{"compound": "PbGe3", "space_group": "P-4m2", "system": "fixed SnGe3 cell", "method": "DFT-PBEsol", "avg. NN distance rNN [angstrom]": 2.514, "Pb-site bond length averaged over the 4 nearest neighbours [angstrom]": 2.647}
{"compound": "TiPtSi2", "space_group": "Pmmm", "method": "PET-OMat-S (machine-learned potential)", "remark": "doubtful: it relaxed to a cell whose proportions differ from the given one's by over 8%", "volume per atom [A^3/atom]": 14.3}
{"compound": "SiS2", "space_group": "Pa-3", "method": "DFT (LDA)", "volume per atom [A^3/atom]": 15.1, "observed": "SiS2 (I-42d): volume = 21.34 Å³/atom (diffraction)"}
{"compound": "CuPt-ordered GaP0.5As0.5", "space_group": "R3m", "system": "+1% equibiaxial strain in (0001)", "method": "SCAN", "volume per atom [A^3/atom]": 22.0}
{"compound": "TaW2MoS8", "space_group": "P3m1", "method": "TPSS", "remark": "doubtful", "density of electronic states g(E) within roughly 0.4 eV on either side of the Fermi level [states/eV per atom]": 0.171}
{"compound": "WMo3N4", "space_group": "P-3m1", "system": "+1% uniaxial strain along [1-100]", "method": "PET-MAD-S 1.6 (machine-learned potential)", "volume per atom [A^3/atom]": 10.0}
{"compound": "Ba2Fe2OS2F2", "space_group": "I4/mmm", "method": "RPBE", "density of electronic states g(E) within roughly 0.2 eV on either side of the Fermi level [states/eV per atom]": 0.338, "spin polarisation of the electronic states near the Fermi level [%]": -63.47, "largest local magnetic moment (spin contribution) [μ_B]": 3.475}
{"compound": "SbAlPAs", "space_group": "Pmm2", "method": "PET-OMAD-S (machine-learned potential)", "volume per atom [A^3/atom]": 21.4}